1. Rb2LiMoF6 [Fm-3m, No. 225]: DFT-HSE06 (remark: without LO-TO splitting) maximum zone-center phonon frequency (no LO-TO splitting) 520 cm-1
2. Fe3PbSb2 [P-6m2]: DFT-r2SCAN (remark: without LO-TO splitting) maximum zone-center phonon frequency (no LO-TO splitting) 228 cm-1
3. ZnTe [P6422, No. 181], under biaxial strain of +2.4% in the (11-20) plane: DFT-PBEsol (remark: without LO-TO splitting) maximum zone-center phonon frequency (no LO-TO splitting) 187 cm-1; vs lab value: unstrained ZnTe (zinc blende, F-43m): highest zone-centre phonon 177 cm⁻¹ (single crystal, 300 K, off-resonance Raman)
4. PbCd3S4 [Cm, No. 8], under biaxial strain of +1% in the (100) plane: DFT-HSE06 (remark: without LO-TO splitting) maximum zone-center phonon frequency (no LO-TO splitting) 303 cm-1
5. In2HfZn3 [P4/mmm]: DFT-PBEsol (remark: without LO-TO splitting) maximum zone-center phonon frequency (no LO-TO splitting) 141 cm-1
6. Be5NbO6 [C2/m, No. 12]: DFT-PBEsol (remark: without LO-TO splitting) maximum zone-center phonon frequency (no LO-TO splitting) 999 cm-1
7. TaW5Rh2 [P-4m2, No. 115]: MACE-MPA-0 (machine-learned potential) (remark: without LO-TO splitting) maximum zone-center phonon frequency (no LO-TO splitting) 164 cm-1
8. Al3B2As5 [R3m, No. 160], under biaxial strain of -1.2% in the (10-10) plane: DFT-HSE06 (remark: without LO-TO splitting) maximum zone-center phonon frequency (no LO-TO splitting) 693 cm-1
9. PdSe2 [P21/c], -1% biaxial strain in the (001) plane: optB88-vdW (remark: without LO-TO splitting) maximum zone-center phonon frequency (no LO-TO splitting) 235 cm-1; vs lab value: unstrained PdSe2 (orthorhombic puckered pentagonal layered, Pbca): highest zone-centre phonon 271.5 cm⁻¹ (300 K, Raman)
10. MnCoNiSn [F-43m], on the lattice of MnCoNiAl: DFT-PBEsol (remark: without LO-TO splitting) maximum zone-center phonon frequency (no LO-TO splitting) 298 cm-1
11. CdHe2TiF6 [Fm-3m]: DFT-r2SCAN (remark: without LO-TO splitting) maximum zone-center phonon frequency (no LO-TO splitting) 664 cm-1
12. LaBrClI [Pm, No. 6], +3.38% shear, axes [100] and [010]: SevenNet-l3i5 (machine-learned potential) (remark: without LO-TO splitting) maximum zone-center phonon frequency (no LO-TO splitting) 196 cm-1
13. VW3N4 [Amm2]: PET-OMAD-S (machine-learned potential) (remark: without LO-TO splitting) maximum zone-center phonon frequency (no LO-TO splitting) 594 cm-1
14. Cd2SiS4 [I-42m, No. 121], uniaxial strain ∥ [100]: +3%: DFT-PBEsol (remark: without LO-TO splitting) maximum zone-center phonon frequency (no LO-TO splitting) 525 cm-1
15. AuAsTe4 [C2/m], at 4.5 GPa: PET-OMat-S (machine-learned potential) (remark: without LO-TO splitting) maximum zone-center phonon frequency (no LO-TO splitting) 142 cm-1
16. NbC [Cmcm, No. 63]: DFT-r2SCAN (remark: without LO-TO splitting) maximum zone-center phonon frequency (no LO-TO splitting) 575 cm-1
17. B2PAs [P-4m2], -1.5% biaxial strain in the (100) plane: DFT-r2SCAN (remark: without LO-TO splitting) maximum zone-center phonon frequency (no LO-TO splitting) 793 cm-1
18. GaAlSe3 [R3c, No. 161]: PET-OMAD-S (machine-learned potential) (remark: without LO-TO splitting) maximum zone-center phonon frequency (no LO-TO splitting) 306 cm-1
19. K2SrPb2Se4 [C2/m]: SevenNet-l3i5 (machine-learned potential) (remark: without LO-TO splitting) maximum zone-center phonon frequency (no LO-TO splitting) 173 cm-1
20. Y4ZnSi3 [P4/mmm, No. 123]: DFT-PBEsol (remark: without LO-TO splitting) maximum zone-center phonon frequency (no LO-TO splitting) 296 cm-1
21. ordered Hf3Te0.5Se1.5 [Amm2, No. 38]: rVV10 (remark: without LO-TO splitting) maximum zone-center phonon frequency (no LO-TO splitting) 196 cm-1
22. GaAlS2Se [Cm, No. 8]: PET-OMAD-S (machine-learned potential) (remark: without LO-TO splitting) maximum zone-center phonon frequency (no LO-TO splitting) 483 cm-1
23. Ni2Au [I4/mmm, No. 139]: EAM (force field) (remark: without LO-TO splitting) maximum zone-center phonon frequency (no LO-TO splitting) 227 cm-1
24. BeCdO2 [I-42d, No. 122], at 3 gigapascals: DFT-PBEsol (remark: without LO-TO splitting) maximum zone-center phonon frequency (no LO-TO splitting) 721 cm-1
25. InGa3P2Sb2 [P-4m2, No. 115], under biaxial strain of -1% in the (001) plane: DFT-r2SCAN (remark: without LO-TO splitting) maximum zone-center phonon frequency (no LO-TO splitting) 333 cm-1
26. CuAgGa2Br8 [C2, No. 5]: r2SCAN+D3(BJ) (remark: without LO-TO splitting) maximum zone-center phonon frequency (no LO-TO splitting) 277 cm-1
27. La2GaSn2Ge [P-6m2, No. 187]: PET-OMat-S (machine-learned potential) (remark: without LO-TO splitting) maximum zone-center phonon frequency (no LO-TO splitting) 189 cm-1
28. MgAuZn [Imma, No. 74]: PET-OMat-S (machine-learned potential) (remark: without LO-TO splitting) maximum zone-center phonon frequency (no LO-TO splitting) 261 cm-1
29. Ca2LaRuO6 [P-1, No. 2]: DFT-r2SCAN (remark: not the ground state; without LO-TO splitting) maximum zone-center phonon frequency (no LO-TO splitting) 721 cm-1
30. spinel MgV2O4 [Fd-3m, No. 227], uniaxial strain ∥ [001]: +0.8%: DFT-r2SCAN (remark: not the ground state; without LO-TO splitting) maximum zone-center phonon frequency (no LO-TO splitting) 683 cm-1
31. Mo4S3SeTe4 [P3m1, No. 156], under biaxial strain of +1.6% in the (0001) plane: r2SCAN+rVV10 (remark: without LO-TO splitting) maximum zone-center phonon frequency (no LO-TO splitting) 421 cm-1
32. Sr2HfZrO6 [Pm]: DFT-HSE06 (remark: without LO-TO splitting) maximum zone-center phonon frequency (no LO-TO splitting) 780 cm-1